DFT results

IrAuCu2 in No. 160
functional: r²SCAN
average volume per atom: 13.9 Å³ per atom

HfAuAl in P63/mmc
functional: SevenNet-l3i5 (machine-learned potential)
average volume per atom: 18.2 Å³ per atom

NbWS4 in No. 10
functional: r²SCAN+rVV10
average volume per atom: 19.0 Å³ per atom

Cd3Cu in No. 25
functional: r²SCAN+D4
average volume per atom: 18.2 Å³ per atom

chalcopyrite CuGaS2, uniaxially strained by -3% along [110]
functional: GGA-PBEsol
average volume per atom: 18.0 Å³ per atom
experimental value: unstrained CuGaS2 (I-42d): volume 18.75 Å³/atom (diffraction)

GeS2 in No. 72
functional: DFT-LDA
average volume per atom: 23.7 Å³ per atom
experimental value: GeS2 (I-42d): volume 22.88 Å³/atom (diffraction)

MoFe2ScN in No. 123
functional: r²SCAN
average volume per atom: 12.9 Å³ per atom

SnPbCd2SeTe3 in No. 6
functional: r²SCAN+rVV10
average volume per atom: 33.6 Å³ per atom

BaAgAu2Ga in I-4m2
functional: AM05
average volume per atom: 23.1 Å³ per atom

Sc2MoAl2Ga in No. 12
functional: r²SCAN
average volume per atom: 17.8 Å³ per atom

ZrHgSe2 in R-3m
functional: GGA-PBEsol
average volume per atom: 25.3 Å³ per atom

RbKHgSe in No. 119
functional: r²SCAN
average volume per atom: 33.4 Å³ per atom

La2Sn3SiSb2 in No. 69
functional: r²SCAN
average volume per atom: 26.8 Å³ per atom

Zr3Cu2 in No. 139
functional: EAM (force field)
average volume per atom: 17.8 Å³ per atom

Al2PtPd in No. 123
functional: HSE12s
average volume per atom: 14.2 Å³ per atom

GaB4As4Sb in No. 82
functional: r²SCAN
average volume per atom: 16.1 Å³ per atom

Ba2AlO3Cl in No. 129
functional: BEEF-vdW
average volume per atom: 18.0 Å³ per atom

Cd6Se2TeS3 in P1
functional: GGA-PBEsol
average volume per atom: 27.2 Å³ per atom

SrGaAlTe4 in No. 125
functional: PET-OMat-S+D3(BJ) (machine-learned potential)
average volume per atom: 31.8 Å³ per atom

Pb2STe in R-3m
functional: PET-MAD-S 1.6 (machine-learned potential)
average volume per atom: 30.8 Å³ per atom

MgRuGa in Pmmm
functional: HISS
average volume per atom: 17.7 Å³ per atom

CrC in Fm-3m, +1.6% biaxial strain in the (110) plane
functional: r²SCAN
average volume per atom: 9.0 Å³ per atom

K2BaS2 in No. 139
functional: WC
average volume per atom: 28.7 Å³ per atom

Zn4SeTe3 in No. 25
functional: Stillinger-Weber (force field)
average volume per atom: 26.9 Å³ per atom

Be3Hg2ZnS6 in No. 156
functional: SevenNet-l3i5+D3(BJ) (machine-learned potential)
average volume per atom: 18.4 Å³ per atom

W3Zn in No. 223
functional: PET-OMat-S (machine-learned potential)
average volume per atom: 15.6 Å³ per atom

Rb2NaZnF6 in No. 225
functional: PET-MAD-S 1.6 (machine-learned potential)
average volume per atom: 14.8 Å³ per atom

Cd2Hg4Se3S3 in No. 1
functional: AM05
average volume per atom: 26.8 Å³ per atom

HfSc2B6 in No. 191
functional: HSE12
average volume per atom: 9.9 Å³ per atom

Co2Sn2Si in No. 164
functional: DFT-LDA
average volume per atom: 16.6 Å³ per atom

Pt2AgSn in No. 225
functional: r²SCAN
average volume per atom: 16.9 Å³ per atom

ScNiAs in No. 216
functional: HSE
average volume per atom: 16.2 Å³ per atom